According to DFT-HSE06, a (100)-cut slab of Pd2Au2Bi (about 14 Å thick (on the ordered crystal's own axes)) has a calculated electronic band gap of 0.0 eV.

At the DFT-HSE06 level, Tl2RuCl2Br4 (space group C2/m, #12) shows a calculated electronic band gap of 1.1 eV.

According to N12, a (001) film of HfIn2 (about 13 Å thick) has a calculated electronic band gap of 0.0 eV.

According to DFT-HSE06, Al3GaTe10 (space group Cm) has a calculated electronic band gap of 1.4 eV.

According to r²SCAN+D3(BJ), a sheet of Sn5S2Se8 (space group C2/m) (1 layer) has a calculated electronic band gap of 1.2 eV. When bulk SnS0.4Se1.6 (alloy, P-3m1) is measured, the band gap is 1.41 eV (300 K, piezoreflectance).

At the DFT-HSE06 level, Sc2CrF8 (space group C2/m) shows a calculated electronic band gap of 3.8 eV.

At the r²SCAN+SOC level, a (100)-oriented surface of In3SbTe2 (space group Immm, #71) (8.6 Å film) shows a calculated electronic band gap of 0.0 eV.

At the DFT (LDA) level, In4GaP4As (space group Imm2, #44) shows a calculated electronic band gap of 0.2 eV.

At the HISS level, a (110)-cut slab of CaYPt2 (about 10 Å thick (on the ordered crystal's own axes)) shows a calculated electronic band gap of 0.0 eV.

At the HSE12 level, an isolated sheet of Ge4S6TeSe shows a calculated electronic band gap of 0.0 eV.

At the DFT (LDA) level, the (110) surface of fluorite-type PtSn2 (space group Fm-3m) (9.1 Å film) shows a calculated electronic band gap of 0.0 eV.

According to WC, Y2AlCo2Ir (space group C2/m, #12) has a calculated electronic band gap of 0.0 eV.